{"compound": "tetragonal BeP₂", "space_group": "No. 141", "method": "HSE06, of the electrons alone, at long wavelengths", "double refraction": 0.065, "index of refraction": 3.120}
{"compound": "hexagonal Pt₂Li₃BC", "space_group": "No. 187", "method": "r2SCAN+rVV10, from the Fermi surface", "average plasma frequency [eV]": 6.01}
{"compound": "211 MAX phase AlTi₂C", "method": "a learned potential, quasi-harmonic to first order, on a structure that the potential relaxed and DFT didn't", "average linear thermal expansion coefficient at room temperature (machine-learning potential) [ppm/°C]": 6.9, "average linear CTE (300–1000 K, MLIP) [ppm/°C]": 8.1, "Grüneisen parameter γ at room temperature (MLIP)": 1.26, "MLIP-predicted isochoric thermal pressure coefficient at room temperature [MPa/K]": 2.93, "linear thermal expansion coefficient along the a axis at room temperature from a machine-learning potential [ppm/°C]": 6.8, "linear thermal expansivity parallel to b at room temperature (machine-learned force field) [ppm/°C]": 6.8, "measured": "linear thermal expansion coefficient = 8.1 10⁻⁶/K (average over a and c axes, X-ray diffraction), linear thermal expansion coefficient = 8.7 10⁻⁶/K"}
{"compound": "tetragonal YSbSe", "space_group": "No. 139", "method": "PBEsol", "magnetic moment [μB per atom]": 0.0}
{"compound": "trigonal ZnTc₂Zr₃", "space_group": "No. 164", "method": "PBE", "E_f [eV atom⁻¹]": -0.4}
{"compound": "LuCBr", "space_group": "C2/m", "method": "r2SCAN+rVV10", "E_f [eV atom⁻¹]": -1.2}
{"compound": "rhombohedral W₂MgLa₂Ba₂O₁₂", "space_group": "No. 148", "system": "temperature: 300", "method": "r²SCAN", "four-phonon scattering rate of heat-carrying phonons normalized to their total rate at room temperature (Boltzmann equation, r2SCAN functional) [%]": 8, "phonon mean free path at which the normalized cumulative κL reaches 0.5 (BTE with r2SCAN, T = 300 K) [nm]": 36.2}
{"compound": "tetragonal IrNdSi₃", "space_group": "No. 107", "method": "PBEsol", "full-QHA αV/3 at room temperature (PBEsol) [ppm/°C]": 8.6}
{"compound": "Ba3PbCl8", "space_group": "Pm-3m", "method": "r2SCAN+rVV10", "magnetic moment [μB per atom]": 0.0}
{"compound": "YIrB2", "space_group": "Pnma", "method": "r²SCAN", "volume [A^3/atom]": 13}
{"compound": "orthorhombic BaKSiP₂", "space_group": "No. 69", "system": "gap: HSE06, wavelength: 589, thickness: 50", "method": "r²SCAN", "calculated Kane energy at the minimum direct band gap [eV]": 0.40}
{"compound": "tetragonal LiKSe", "space_group": "No. 129", "method": "r2SCAN+rVV10", "E_f [eV atom⁻¹]": -1.4}
{"compound": "RbLuI3", "space_group": "P63/mmc", "method": "r2SCAN+rVV10", "energy width ΔE of the transparent range above the lowest plasmon resonance [eV]": 3.00, "energy width of the hyperbolic regime [eV]": 0.71, "metric chroma (C*)": 4, "CIE L*": 35, "a*": 0.00, "b* value": -4}
{"compound": "hexagonal BiTl₂", "space_group": "No. 189", "method": "linear response in r2SCAN", "electron-phonon coupling constant": 1.10}
{"compound": "Ti3BC2", "space_group": "R-3m", "method": "r²SCAN", "remark": "the magnetic order is undecided", "magnetic moment [μB per atom]": 0.0}
{"compound": "orthorhombic CdCuRa₂", "space_group": "No. 63", "method": "r²SCAN", "volume [A^3/atom]": 40}
{"compound": "rhombohedral InTlPd₃S₂", "space_group": "No. 166", "method": "phonons alone in r2SCAN, at 300 K", "r2SCAN electron mean free path at room temperature [nm]": 10.7}
{"compound": "rhombohedral Ag₃Li₃H₂", "space_group": "No. 166", "method": "vdW-DF3-opt2", "magnetic moment [μB per atom]": 0.0}
{"compound": "elpasolite InNaCs₂Cl₆", "method": "r2SCAN+rVV10", "remark": "with a line 91% as strong at 298 cm⁻¹", "wavenumber of the most intense Raman band in the 120–400 cm⁻¹ region [cm-1]": 139}
{"compound": "tetragonal AlNaO₂", "space_group": "No. 129", "method": "r²SCAN", "E_f [eV atom⁻¹]": -2.6, "measured": "AlNaO2 (Pna21): formation enthalpy = -1133 kJ/mol, or -2.936 eV/atom (298 K)"}
{"compound": "trigonal AlBaLi₄", "space_group": "No. 164", "system": "element: Ba", "method": "PBEsol, harmonic", "minimum PBEsol ω_opt at Γ (< 0 if imaginary) [cm-1]": 24, "PBEsol maximum zone-center phonon frequency without the nonanalytic term [cm-1]": 401, "lowest cell-doubling zone-boundary phonon frequency from PBEsol (imaginary frequencies given as negative) [cm-1]": 15, "PBEsol minimum phonon frequency ω_min (negative if imaginary, otherwise set to 0) [cm-1]": 0, "highest phonon frequency calculated with PBEsol [cm-1]": 409, "⟨ωph⟩ from PBEsol [cm-1]": 220}
{"compound": "Na4CuAgSb2", "space_group": "C2/m", "system": "temperature: 300, doping: 18", "method": "scattering in proportion to the density of states in r2SCAN with spin-orbit coupling", "S (ne = 10¹⁸ cm⁻³, T = 300 K, τ⁻¹ ∝ DOS) [μV K⁻¹]": -319, "Seebeck coefficient at room temperature and a hole concentration of 10¹⁸ cm⁻³ with a scattering rate proportional to the density of states [μV K⁻¹]": 354}
{"compound": "rhombohedral NiPo₂Cl", "space_group": "No. 166", "method": "r2SCAN, from the Fermi surface", "average plasma frequency [eV]": 3.65}
{"compound": "orthorhombic Ra₂SbTe₂F₃", "space_group": "No. 39", "method": "r2SCAN+rVV10", "density [g/cc]": 6.48, "decomposition energy (negative if stable) [meV/atom]": 26, "E_coh [eV atom⁻¹]": 4.28}
{"compound": "tetragonal ZnBePt₂", "space_group": "No. 123", "method": "r²SCAN", "volume [A^3/atom]": 13}
{"compound": "hexagonal AlSc₂B₆", "space_group": "No. 191", "method": "PBEsol, quasi-harmonic to first order", "direction-averaged linear CTE at room temperature from PBEsol [ppm/°C]": 6.8, "PBEsol mean coefficient of linear thermal expansion (CLTE) between 300 and 1000 K [ppm/°C]": 9.1, "average Grüneisen parameter at room temperature (PBEsol)": 1.38, "thermal pressure coefficient αK_T at room temperature (PBEsol) [MPa/K]": 3.92}
{"compound": "LiIO3", "space_group": "P63", "method": "r²SCAN", "volume [A^3/atom]": 13, "measured": "volume = 13.44 Å³/atom (diffraction)"}
{"compound": "tetragonal YOCl", "method": "HSE06", "calculated minimum direct band gap [eV]": 6.43}
{"compound": "hexagonal Ba₃BO₃As", "space_group": "No. 194", "method": "r²SCAN", "E_f [eV atom⁻¹]": -2.5}
{"compound": "orthorhombic RbOH", "space_group": "No. 36", "method": "r²SCAN", "volume [A^3/atom]": 16}
{"compound": "LiLu2Al", "space_group": "Fm-3m", "method": "r²SCAN", "density [g/cc]": 7.15, "decomposition energy (negative if stable) [meV/atom]": 27, "E_coh [eV atom⁻¹]": 3.67, "D(EF) [per eV per atom]": 0.59}
{"compound": "orthorhombic TlCaSr", "space_group": "No. 62", "method": "PBEsol", "magnetic moment [μB per atom]": 0.0}